antiperovskite Sc3AlC (Pm-3m), gallium incorporated on the aluminum sublattice, doped with 25% gallium by DFT (PBEsol) → cell length a 4.463 Å, mean dopant–neighbour distance over the 12 closest atoms 3.146 Å, ΔV/V (per-atom volumes) -0.583 %
rhombohedral ordered InP0.5Sb0.5 (R-3m), (11-20)-oriented surface, film 3.9 angstroms in thickness by RPBE+D3 (remark: doubtful) → electron work function 4.30 eV
tetragonal YB2C2 (P4/mbm), chlorine incorporated on the boron sublattice, 1 out of 16 by DFT (PBEsol) (remark: doubtful: a label or description may not fit the structure that was computed) → mean dopant–neighbour distance over the 3 closest atoms 2.200 Å
rhombohedral Sc2InAlN4 (R-3m) by DFT (PBEsol) → E_form -1.23 eV per atom
HfMoN2 (P-6m2) by DFT (r2SCAN) → density of states N(E) averaged over approximately EF ± 0.4 eV 0.261 states/eV per atom
corundum-type titanium(III) oxide (R-3c), (0001)-oriented surface, film 7.0 angstroms in thickness by DFT (PBE) → average nearest-neighbour interatomic distance 1.927 Å, geometric slab thickness excluding atomic radii 5.633 Å, separation of the closest pair of atoms 1.831 Å
Fe2P (P4/nmm), Mn substituting for Fe (13-fold site), 6.25% Mn by DFT (PBE) → density of states N(E) averaged over approximately EF ± 0.4 eV 0.955 states/eV per atom, spin polarization ratio near the Fermi energy -53.74 %, cell spin magnetic moment 23.18 μB, maximum local spin moment 2.322 μB
rhombohedral scandium aluminate (R3c), (11-20)-oriented surface, film 5.0 angstroms in thickness by DFT-LDA → electron affinity χ 2.84 eV
wurtzite indium nitride (P6_3mc), (11-20)-oriented surface, film 5.4 angstroms in thickness by PW91 → ionization potential 5.26 eV
ZnTe (F-43m), (110) surface, 10.9 Å film by WC → calculated min. direct gap 1.599 eV; vs lab value: bulk ZnTe (cubic, F-43m): band gap = 2.26 eV (300 K)
rhombohedral scandium fluoride (R-3c) by DFT (PBEsol) → atomic volume 16.2 Å³/atom; vs lab value: ScF3 (Pm-3m): volume = 16.15 Å³/atom (300 K, diffraction)
cubic BaTiO3 (Pm-3m) by PET-MAD-S 1.6 (machine-learned potential) → bulk modulus 169 GPa; vs lab value: bulk modulus = 200 GPa (cubic perovskite)
SnGe2Se3 (P3m1), (11-20) surface, 6.0 Å film by DFT (PBEsol) → electron affinity χ 4.20 eV
monoclinic ordered Hf0.4Zr0.6S2 (C2/m) by r2SCAN+D3(BJ) (remark: doubtful: differences from other cells or methods may come from unequal k-meshes, smearings or other settings) → electron effective mass m* 0.67 m0
CuAu3 (Pm-3m), (111) surface, 9.2 Å film by DFT (PBEsol) → average nearest-neighbour interatomic distance 2.744 Å, geometric slab thickness excluding atomic radii 6.930 Å, separation of the closest pair of atoms 2.708 Å
C40 NbSi2 (P6222), Ta substituting for Nb, 11.1% Ta by DFT (r2SCAN) → cell length a 4.791 Å, unit-cell edge length c 6.576 Å, mean dopant–neighbour distance over the 10 closest atoms 2.706 Å, ΔV/V (per-atom volumes) -0.090 %
CaMgH4 (P21/m), (100) surface, 5.8 Å film by DFT (PBE) → calculated E_gap 2.82 eV
tetragonal LiAgF2 (I-42d), lead incorporated on the lithium sublattice, 1 out of 8 by DFT (PBE) → cell length a 5.179 Å, unit-cell edge length c 8.744 Å, mean dopant–neighbour distance over the 4 closest atoms 2.352 Å, ΔV/V (per-atom volumes) 6.033 %
tetragonal Fe2Mn (I4/mmm) by MACE-MPA-0 (machine-learned potential) → E_form 0.08 eV per atom
In2Ga5P7 (Imm2) by DFT (r2SCAN) → E_form -0.46 eV per atom
cubic ordered Nb3Al0.5Ga0.5 (Pm-3), lead incorporated on the gallium sublattice, 1 out of 4 by DFT-LDA (remark: doubtful: it includes the strain energy of another functional's geometry) → substitution energy E_sub 1.03 eV
Hf3Se5Te, two-dimensional (2D) nanosheet by DFT (r2SCAN) → calculated E_gap 0.52 eV
Y3Al2InN6 (P31m), neutral N interstitial, 36-atom cell, from the pure elements by MACE-MPA-0 (machine-learned potential) → E_f 0.89 eV
rhombohedral PbCdSeTe (R3m), (11-20)-oriented surface, film 8.7 angstroms in thickness by DFT-LDA (remark: doubtful: it includes the strain energy of another functional's geometry) → γ_surf 0.47 J m⁻²